Cd1 Hg6 Te7 (R3m, rhombohedral) was studied in r2SCAN, where its computed bandgap energy equals 0.00 eV.

Within PBEsol+DMFT, Al4 Fe5 Si1 (P4/mmm, tetragonal) is found to have a computed bandgap energy of 0.00 eV.

Within HSE06, Ge2NiF6 (P-3) is found to have a computed bandgap energy of 4.99 eV.

Within GW (G0W0 from PBEsol), Ca2 O7 V2 (C2/m, monoclinic) is found to have a computed bandgap energy of 5.61 eV. In experiments on Ca2 O7 V2 (P-1), the band gap is 2.67 eV (powder, UV-visible absorption edge).

Within PBEsol, Lu2PdAg (P4/mmm) is found to have a computed bandgap energy of 0.00 eV.

Within HSEsol, Cd3 O4 Zn1 (Pm-3m, cubic) is found to have a computed bandgap energy of 0.76 eV. When Cd3 O4 Zn1 (alloy, Fm-3m) is measured, the optical gap is 2.8 eV.

Ti2Ru3PtAl2 (I-4m2) was studied in LDA, where its computed bandgap energy equals 0.00 eV.

Within HSE06, Sb2 Sc3 Te1 (P-3m1, trigonal) is found to have a computed bandgap energy of 0.00 eV.

Ga2 O3 (R-3, rhombohedral) was studied in HSE06, where its computed bandgap energy equals 4.54 eV. Experiment gives Ga2 O3 (β, monoclinic) a band gap of 4.8 eV (approximate).

Within HISS, Nb1 S4 Te2 W2 (Cm, monoclinic) (1.5 GPa) is found to have a computed bandgap energy of 0.00 eV.

Cd1 Cs1 Cu1 Se2 (Cmme, orthorhombic) (at the lattice parameters of CsMgCuSe2) was studied in HSE06, where its computed bandgap energy equals 2.79 eV.

Ir2AgAuSn8 (I4/mmm) (+6.75% shear strain between [001] and [100]) was studied in HSE06, where its computed bandgap energy equals 0.00 eV.

Cu2 Ga1 In1 O4 (P2/m, monoclinic) was studied in BLYP, where its computed bandgap energy equals 0.62 eV.

Within HSE06, C5 Ge1 Si5 Sn1 (P3m1, trigonal) (5 GPa) is found to have a computed bandgap energy of 0.00 eV.

stannite Cu2HgGeS4 (I-42m, tetragonal) (+0.5% (110) biaxial strain) was studied in HSE06, where its computed bandgap energy equals 1.18 eV. In the lab, unstrained Cu2HgGeS4 (high-temperature orthorhombic, Pmn21) shows a band gap of 1.6 eV.

Within HSE06, Se6 Ta1 Te2 Ti3 (P2/m, monoclinic) (at the lattice parameters of Hf3TaSe6Te2) is found to have a computed bandgap energy of 0.00 eV.